Calculated properties

Compound & Space group & Case & Functional & Remark & Result & experiment \\
\hline
Ag2CoCuO4 & P2/m & without spin polarization & DFT-r2SCAN & - & V/N 11.4 Å3/atom & - \\
As2HgO8Ti & C2/m & - & DFT-r2SCAN & - & formation energy -1.68 eV per atom & - \\
Mo3Si4 & I-43d & - & DFT-r2SCAN & - & V/N 14.5 Å3/atom & - \\
CaCu4In & F-43m & - & DFT-PBEsol & - & V/N 15.1 Å3/atom & - \\
beta-lithium vanadium oxyphosphate & - & - & r²SCAN+U with the gap of HSE06, with independent particles & - & optical constant k of the film at 193 nm 0.60; n (film, λ = 193 nm) 2.29 & - \\
Ge3Mg2O8 & C2/m & - & r²SCAN+rVV10 & - & compression modulus 161 GPa & - \\
AlCuTb & P-62m & - & DFT-r2SCAN & - & crystal density 7.26 g/cm3; energy above the convex hull of competing phases -46 meV per atom; D(EF) 0.62 per eV per atom & - \\
Ag2BeSiTe4 & I-42m & - & HSEsol & - & net magnetic moment μ 0.00 μB/atom & - \\
Ni2O8SrV2 & I4_1cd & - & r²SCAN+U & - & V/N 11.9 Å3/atom & volume = 11.84 Å³/atom (diffraction) \\
La3OZr & Pm-3m & (211)-oriented surface & r²SCAN+rVV10 & - & E_surf 1.28 J/m^2 & - \\
Ca3Ni8Pt & R-3m & - & DFT-r2SCAN & - & V/N 14.6 Å3/atom & - \\
Os2Si2Th & I4/mmm & - & r²SCAN, for the best-conducting or the mean polarisation & above a zero of ε1 at 1.93 eV that is too damped to count & lowest plasmon energy for the most conductive or the average polarisation 17.72 eV & - \\
CuAlGeSe4 & I-4 & - & DFT-r2SCAN & - & shear modulus of elasticity 28 GPa; Young's modulus of elasticity 70 GPa & - \\
C2V5 & C2/c & - & linear response in r²SCAN & - & electron-phonon mass enhancement parameter λ 0.30 & - \\
MoRu3 & P6_3/mmc & (20-21)-oriented surface & DFT-r2SCAN & - & workfunction 4.79 eV & - \\
BiIn3Te2 & P-3m1 & - & r²SCAN+rVV10 & - & net magnetic moment μ 0.00 μB/atom & - \\
As4CdIn2Sn & I-42m & - & r²SCAN+rVV10 & - & formation energy -0.27 eV per atom & - \\
FeP4Si4 & P1 & - & DFT-HSE06 & - & calculated Eg^dir 2.08 eV & smallest direct gap = 1.29 eV (powder, diffuse reflectance) \\
Cu2ScTe3 & C2/m & (40-1)-oriented surface & r²SCAN+rVV10 & - & E_surf 0.43 J/m^2 & - \\
As4In2MgSn & I-42m & - & DFT-HSE06 & - & calculated band gap 0.92 eV & - \\
Cu2HgSSe3Si & Cm & - & DFT-r2SCAN & - & shear modulus of elasticity 27 GPa; Young's modulus of elasticity 71 GPa & - \\
Al2Sn4O11 & P-1 & - & r²SCAN+rVV10 & - & crystal density 5.56 g/cm3; energy above the convex hull of competing phases 138 meV per atom; cohesion energy 5.33 eV per atom & - \\
In4Li4Sn & I4/mmm & - & r²SCAN+rVV10 & - & transport spin polarization (negative if minority spins dominate) 0.00 %; RMS Fermi velocity vF,rms 9.70 10⁵ m/s; lowest plasma frequency ωp along any direction 5.83 eV; product of bulk resistivity and electron mean free path 14.1 10⁻¹⁶ Ω m²; ρ0λ along the optimal transport axis 11.4 10⁻¹⁶ Ω m²; ρλ along the worst axis 15.9 10⁻¹⁶ Ω m² & - \\
AsN9 & P2_1/c & - & HSE06+D3 & with a line 86% as strong at 156 cm⁻¹ & HSE06 frequency of the most intense Raman mode in the 150–450 cm⁻¹ range 423 cm-1 & - \\
RbTe4Y3 & P6_3/mmc & - & r²SCAN+rVV10, for the best-conducting or the mean polarisation & - & lowest plasmon energy for the most conductive or the average polarisation 1.54 eV & - \\
Heusler GeMnNi2 & - & - & DFT-r2SCAN & - & maximum magnetic moment on an individual atom 3.68 μB; saturation magnetisation μ_0M_s 1.06 T; magnitude of the spin polarization at the Fermi level 21 %; energy of the lowest non-ferromagnetic order relative to the ferromagnetic state 83 meV per magnetic atom & - \\
CuInMgTe3 & Cm & - & AMSET without the carriers' screening of phonons (r²SCAN's bands fitted to HSE06's, with spin-orbit coupling) & - & fraction of hole scattering due to polar phonons in the pure crystal at 600 K 95 %; best-to-worst-axis S²σ ratio at 600 K from AMSET, at the hole concentration that maximises the best-axis S²σ 3.0; AMSET best-axis power factor S²σ at optimal hole doping at 600 K 27.4 μW/(cm K²); σ (p = 10¹⁹ cm⁻³, 600 K, AMSET) 40 S/cm; hole mobility at p = 10¹⁹ cm⁻³ and 600 K (AMSET) 25 cm²/Vs & - \\
Ga7Nd2 & Fm-3m & - & DFT-r2SCAN & 4f moments left out & net magnetic moment μ 0.00 μB/atom & - \\
Fe4Ni & R-3m & - & DFT-r2SCAN & - & V/N 11.7 Å3/atom & - \\
In2O7V2 & C2/m & (110)-oriented surface & DFT-r2SCAN & - & E_surf 0.88 J/m^2 & - \\
Co3Ga2Mn3 & P-4m2 & - & Meep, on r²SCAN & - & WGP extinction ratio at 365 nm 31.1 dB; optical transmission through the wire-grid polarizer (WGP) at 365 nm 67 % & - \\
Ag2FeGeS4 & Pmn2_1 & - & DFT-r2SCAN & - & 1/α at 30.4 nm (TDDFT) 33.3 nm; 1/α at 58.4 nm (TDDFT) 15.9 nm; reflectivity at 30.4 nm (TDDFT) 0.27 %; reflectivity at 58.4 nm (TDDFT) 6.6 % & - \\